O4 Sn2 Ti1 (space group P4₂/mbc, tetragonal), -1.5% uniaxial strain along [110] by DD-RSH-CAM => calculated band gap 2.16 eV [observed: O4 Sn2 Ti1 (P42/mbc): optical gap 1.5 eV (roughly, the onset of the photovoltage, at an unstated temperature, by surface photovoltage spectroscopy, on a powder)]
In2Al6Sb5As3 (space group P3m1), -1.5% biaxial strain in the (0001) plane by PET-OMAD-S (machine-learned potential) => total energy per atom referenced to zero strain 4.416 meV/atom, mean in-plane normal stress in the tension-positive convention -1.716 GPa
Ag2 As1 Cs4 P1 (space group Amm2, orthorhombic) by MACE-MPA-0+D3(BJ) (machine-learned potential) => bulk modulus B 21 GPa
As2 Au1 U1 (space group P4/nmm, tetragonal) by PET-OMat-S (machine-learned potential) => G_VRH 18.68 GPa, Young's modulus (Voigt–Reuss–Hill average) 52.64 GPa, stiffness matrix element C11 137.7 GPa, stiffness matrix element C12 104.6 GPa, stiffness matrix element C13 64.53 GPa, stiffness matrix element C33 130.7 GPa
Mo1 O12 W3 (space group Pmm2, orthorhombic), at 8 GPa by HSE06@PBE => calculated band gap 2.02 eV
Cu1 F6 Ge1 Rb1 (space group P312, trigonal) by GGA-PBEsol => formation energy per atom -2.25 eV atom⁻¹
Co7 Fe1 (space group Fm-3m, cubic), +1% biaxial strain in the (001) plane by PBEsol+DMFT => largest long-lived d-shell local moment in the paramagnetic state 1.758 μ_B, highest instantaneous on-site magnetic moment of the d electrons 2.343 μ_B
Ta7Ni (space group I4/mmm) by HSE06 => calculated band gap 0.00 eV